{"compound": "corundum (Al₂O₃)", "measured": "highest zone-centre phonon 751 cm⁻¹ (corundum, ceramic, Raman backscattering)", "method": "DFT (PBE)", "remark": "without LO-TO splitting", "ω_max(Γ) [cm-1]": 720}
{"compound": "cubic PbTiO₃", "measured": "PbTiO3 (tetragonal perovskite, P4mm): highest zone-centre phonon 626.8 cm⁻¹ (ceramic, 300 K, unpolarised Raman)", "method": "SevenNet-0 (machine-learned potential)", "remark": "without LO-TO splitting", "ω_max(Γ) [cm-1]": 449}
{"compound": "trigonal Cu₂GaScO₄", "space_group": "#164", "method": "MACE-MPA-0 (machine-learned potential)", "remark": "without LO-TO splitting", "ω_max(Γ) [cm-1]": 680}
{"compound": "orthorhombic CrNbSe₄", "space_group": "#65", "method": "MACE-MPA-0 (machine-learned potential)", "remark": "without LO-TO splitting", "ω_max(Γ) [cm-1]": 215}
{"compound": "zinc-blende InAs", "space_group": "#216", "system": "ε_[111] = -1%, uniaxial", "measured": "unstrained InAs (zincblende, F-43m): highest zone-centre phonon 217.4 cm⁻¹ (300 K, polarized micro-Raman)", "method": "PET-MAD-S 1.6+D3(BJ) (machine-learned potential)", "remark": "without LO-TO splitting", "ω_max(Γ) [cm-1]": 213}
{"compound": "cubic RuRhAl₂", "space_group": "#225", "method": "MACE-MPA-0 (machine-learned potential)", "remark": "without LO-TO splitting", "ω_max(Γ) [cm-1]": 319}
{"compound": "KLaTi2O6", "space_group": "P4/mmm", "system": "+2.4% biaxial strain in the (001) plane, other dimensions held", "method": "DFT (PBEsol)", "remark": "without LO-TO splitting", "ω_max(Γ) [cm-1]": 717}
{"compound": "hexagonal Mo₃InS₃", "space_group": "#176", "method": "r2SCAN meta-GGA", "remark": "without LO-TO splitting", "ω_max(Γ) [cm-1]": 352}
{"compound": "monoclinic GeSi₂N₄", "space_group": "#6", "system": "at 20 gigapascals", "method": "DFT (PBE)", "remark": "without LO-TO splitting", "ω_max(Γ) [cm-1]": 1089}
{"compound": "rhombohedral NaHF₂", "space_group": "#166", "measured": "highest zone-centre phonon 1500 cm⁻¹ (A2u, HF2 asymmetric stretch, broad band, vibrational and neutron spectroscopy)", "method": "MACE-MPA-0 (machine-learned potential)", "remark": "without LO-TO splitting", "ω_max(Γ) [cm-1]": 1560}
{"compound": "orthorhombic Sc₂InN₃", "space_group": "#71", "system": "strained +6.75% in shear between [100] and [010]", "method": "PET-OMAD-S (machine-learned potential)", "remark": "without LO-TO splitting", "ω_max(Γ) [cm-1]": 549}
{"compound": "KSc2AgS4", "space_group": "P2/m", "method": "PET-MAD-S 1.6 (machine-learned potential)", "remark": "without LO-TO splitting", "ω_max(Γ) [cm-1]": 347}
{"compound": "cubic PbCaHfSnO₆", "space_group": "#216", "method": "MACE-MPA-0+D3(BJ) (machine-learned potential)", "remark": "without LO-TO splitting", "ω_max(Γ) [cm-1]": 825}
{"compound": "CoCu", "space_group": "P-6m2", "method": "MACE-MPA-0 (machine-learned potential)", "remark": "without LO-TO splitting", "ω_max(Γ) [cm-1]": 245}
{"compound": "CuAu-ordered InGaP2", "space_group": "P-4m2", "measured": "InGaP2 (alloy, F-43m): highest zone-centre phonon 372 cm⁻¹ (infrared transmission)", "method": "PBE+D3(BJ)", "remark": "without LO-TO splitting", "ω_max(Γ) [cm-1]": 339}
{"compound": "trigonal CoCuAl", "space_group": "#156", "method": "EAM (force field)", "remark": "doubtful: it relaxed to a cell whose proportions differ from the given one's by over 8%; without LO-TO splitting", "ω_max(Γ) [cm-1]": 262}